DFT results

compound  space group  case  theory  remark  result  experiment
monoclinic MoSnS2Se2  #6  -  rVV10  -  lowest zone-centre optic mode frequency (negative when imaginary) 63.73 1/cm  -
InAlN2  Pmn21  -  RS-DDH  -  computed energy band gap 2.43 eV  Al0.5In0.5N (alloy, wurtzite, P63mc): optical gap 2.56 eV (film, sputtered on sapphire, degenerate n-type 10^20-10^21 cm-3, Burstein-Moss shifted)
trigonal SrMoF6  #149  -0.8% biaxial strain in the (11-20) plane  N12-SX  -  computed energy band gap 2.20 eV  -
trigonal ZrSi2O6  #162  -  DFT-PBEsol  without LO-TO splitting  ω_max(Γ) 810 1/cm  -
SrLaAsS  R3m  +3.6% shear strain between [11-20] and [0001]  M06-SX  -  computed energy band gap 1.34 eV  -
orthorhombic Ir  #63  -  DFT (r2SCAN)  -  average DOS within approximately ±0.4 eV of the Fermi level 1.170 states/eV per atom; highest Γ-point phonon frequency of the simulation cell 197.5 1/cm  -
trigonal Ga6P2AsSb3  #156  -  SevenNet-l3i5 (machine-learned potential)  -  atomic volume 25.2 A^3/atom  -
wurtzite CdS  P63mc  -  DFT-PBEsol  without LO-TO splitting  ω_max(Γ) 298 1/cm  CdS (F-43m): highest zone-centre phonon 246 cm⁻¹ (film, 4.1 nm, 100 K, in situ resonant Raman)
monoclinic BiInSe3  #11  -  DFT (r2SCAN)  -  atomic volume 28.8 A^3/atom  -
orthorhombic LaLi4In  #65  -  PET-OMAD-S (machine-learned potential)  -  atomic volume 22.1 A^3/atom  -
Mg3ZnZr4Bi4  I4mm  -  hybrid DFT (HSE06)  -  computed energy band gap 0.00 eV  -
monoclinic AgPCO  #11  -  r²SCAN+D3(BJ)  -  mh* (harmonic average over directions) 0.551 m_0  -
P2Se  P21/m  +1.5% biaxial strain in the (001) plane  PET-MAD-S 1.6+D3(BJ) (machine-learned potential)  -  atomic volume 21.4 A^3/atom  -
MnP-type PdSi  -  -1% biaxial strain in the (001) plane  hybrid DFT (HSE06)  -  atomic volume 14.5 A^3/atom  unstrained PdSi (Pnma): volume 14.65 Å³/atom (diffraction)
hexagonal Zr2PtPdGa2  #187  -  hybrid DFT (HSE06)  doubtful: it includes the strain energy of another functional's geometry  heat of formation -0.95 eV/atom  -
L12 NbRh3  -  -3% biaxial strain in the (111) plane  MS0  -  atomic volume 13.7 A^3/atom  unstrained NbRh3 (Pm-3m): volume 14.34 Å³/atom (diffraction)
Ta3Ga  Pmmn  -  PET-OMAD-S (machine-learned potential)  -  lowest zone-centre optic mode frequency (negative when imaginary) -35.23 1/cm  -
tetragonal Nb10MnRe  #139  -  DFT (LDA)  -  computed energy band gap 0.00 eV  -
rhombohedral Ga5N2P2Sb  #160  -  PET-OMat-S (machine-learned potential)  without LO-TO splitting  ω_max(Γ) 580 1/cm  -
hexagonal ScSb  #194  at 2 GPa  DFT (r2SCAN)  -  average DOS within approximately ±0.2 eV of the Fermi level 0.190 states/eV per atom; mean carrier speed at the Fermi energy 5.047 10⁵ m/s; isotropically averaged Drude plasma energy 2.367 eV; ab-plane unscreened plasma frequency 2.511 eV; Drude ħω_p (c-axis component) 2.049 eV; direction-averaged ρλ 52.52 10⁻¹⁶ Ω m²  -
Cd4SSe2Te  P-4m2  at 4 GPa  hybrid DFT (HSE06)  -  computed direct gap Eg,dir 1.520 eV  -
orthorhombic Zr2Co2Ag  #71  -0.75% biaxial strain in the (001) plane  hybrid DFT (HSE06)  doubtful: it relaxed to a cell whose proportions differ from the given one's by over 8%  magnetic moment 0.26 μ_B/atom  -
Mg3Ta2O8  R-3m  -  DFT (r2SCAN)  -  computed energy band gap 5.11 eV  -
tetragonal SrMgZnGa2  #119  -  PET-MAD-S 1.6 (machine-learned potential)  without LO-TO splitting  ω_max(Γ) 245 1/cm  -
tetragonal Al2CO  #115  -  DFT-PBEsol  -  computed direct gap Eg,dir 1.249 eV  -
rhombohedral AgIO3  #160  -  SevenNet-0+D3(BJ) (machine-learned potential)  -  atomic volume 16.4 A^3/atom  AgIO3 (Pca21): volume 15.94 Å³/atom (diffraction)
hexagonal LiO  P63/mmc  +4.5% shear strain between [0001] and [11-20]  PBE0  -  computed energy band gap 5.13 eV  unstrained LiO (P63/mmc): optical gap 3.0 eV (powder, 295 K, UV/Vis diffuse reflectance)
tetragonal ScTiAg  #129  -  DFT (LDA)  -  average DOS within approximately ±0.2 eV of the Fermi level 1.047 states/eV per atom  -
27R-SiC  -  -  non-SCC DFTB (tight binding)  without LO-TO splitting  ω_max(Γ) 803 1/cm  SiC (3-layer polytype, F-43m): highest zone-centre phonon 795 cm⁻¹ (Raman)
tetragonal Al3BN2P2  #115  +2.4% biaxial strain in the (001) plane, other dimensions held  TPSS  -  E_strained − E_unstrained 14.97 meV atom⁻¹; average in-plane stress (tensile positive) 7.421 GPa  -
HgTe  F-43m  at 4 GPa  DFT (LDA)  -  atomic volume 31.3 A^3/atom  HgTe (F-43m) at ambient pressure: volume 34.01 Å³/atom (diffraction)
tetragonal K2AlGaTe4  #121  -  DFT (r2SCAN)  -  computed direct gap Eg,dir 1.615 eV  -